Pb2ScVO6 (space group Amm2), on the lattice of Pb2ScNbO6
functional: DFT (PBEsol)
mean distance to the nearest neighbour: 1.951 Å
mean distance from the V site to its 4 nearest neighbours: 1.771 Å

yttrium orthoaluminate (space group Imma), +1.5% axial strain in the [001] direction
functional: LAK
electron effective mass: 0.82 m_e

In₂GaAl₂N₅ (space group R3m)
functional: PET-OMAD-S+D3(BJ) (machine-learned potential)
formation energy: -0.69 eV/atom

8H-zinc sulphide (space group P6₃mc), +1.6% biaxial strain parallel to (0001)
functional: Stillinger-Weber (force field)
volume: 20.0 Å³/atom
experiment: unstrained ZnS (8-layer polytype, P63mc): volume = 19.71 Å³/atom (diffraction)

Hf3S5Se, sheet
functional: rev-vdW-DF2
electron affinity: 5.29 eV

YNbO4 (space group P-4m2), at 15 GPa
functional: DFT (r2SCAN)
remark: doubtful
electron effective mass: 0.66 m_e

CuGaOTe (space group P3m1)
functional: DFT (PBEsol)
lattice constant a: 3.560 Å
lattice constant c: 6.610 Å
density: 6.337 g/cm³
mean distance to the nearest neighbour: 2.156 Å

RbScPBr (space group R3m)
functional: MACE-MPA-0 (machine-learned potential)
lowest optical phonon at the zone centre (negative if imaginary): 66.82 cm⁻¹

CaZnSeTe (space group R3m)
functional: DFT (PBEsol)
volume: 24.4 Å³/atom

ordered Mg₀.₇₅Zn₀.₂₅O (space group Cmmm), -1.6% axial strain in the [010] direction
functional: LAK
electron effective mass: 0.33 m_e

w-BN (space group P63mc), +3% uniaxial strain along [0001], other dimensions held
functional: PBE+D3(BJ)
calculated band gap: 5.19 eV
experiment: unstrained BN (hexagonal, P63/mmc): band gap = 5.95 eV

RbVNiO₆ (space group Imma)
functional: DFT (r2SCAN)
largest spin moment on one atom: 0.557 μB

beta-silicon nitride, +2.25% strain along [0001], no Poisson relaxation
functional: HSE06@PBE
calculated band gap: 5.25 eV
experiment: unstrained Si3N4 (amorphous): band gap = 5.0 eV (stoichiometric)

Pb3ZrSn2O9 (space group Pmm2)
functional: DFT (r2SCAN)
remark: without LO-TO splitting
highest zone-center phonon: 726 cm-1

HfSnS₃O (space group Cm)
functional: DFT (PBE)
electron effective mass: 0.40 m_e

GaCdInO4 (space group R3m)
functional: DFT (LDA)
calculated band gap: 0.75 eV

Zr₃CN (space group R3c), -1% biaxial strain parallel to (101̄0)
functional: DFT (PBE)
lattice constant c: 15.79 Å
density: 6.716 g/cm³
mean distance to the nearest neighbour: 2.269 Å
shortest distance from C to its first shell of neighbours: 2.282 Å
longest distance from C to its first shell of neighbours: 2.340 Å
strain normal to the (10-10) plane: 0.832 %

L12 La₃In (space group Pm3̄m)
functional: DFT (PBEsol)
density of states within about 0.2 eV of the Fermi level: 1.464 states/eV per atom
mean Fermi velocity: 2.859 10⁵ m/s

WMoS₃Se (space group Cm), +0.75% biaxial strain parallel to (100)
functional: HSE06@PBE
calculated smallest direct gap: 1.952 eV

nickel titanium (space group P4/nmm)
functional: MACE-MPA-0 (machine-learned potential)
formation energy: -0.33 eV/atom
experiment: TiNi (phase not stated): formation enthalpy = -66.53 kJ/mol (298 K)

Pb5S3Te2 (space group I4/mmm)
functional: DFT (PBE)
formation energy: -0.45 eV/atom

ordered Mo₀.₅W₀.₅O₃ (space group P4mm), +2.4% biaxial strain parallel to (110)
functional: GLLB-SC
remark: doubtful: the cells may differ in a second way, such as a distortion that only some of them made, so their differences needn't come from the stated change
hole mass (harmonic mean over directions): 3.098 m_e

rutile titania (space group P4₂/mnm), +2% axial strain in the [100] direction
functional: Buckingham (force field)
energy relative to the unstrained cell: 1.949 meV/atom
uniaxial stress, positive in tension: 3.128 GPa

ordered CdS₀.₅Te₀.₅ (space group P6₃mc)
functional: PBEsol+D3(BJ)
volume: 28.4 Å³/atom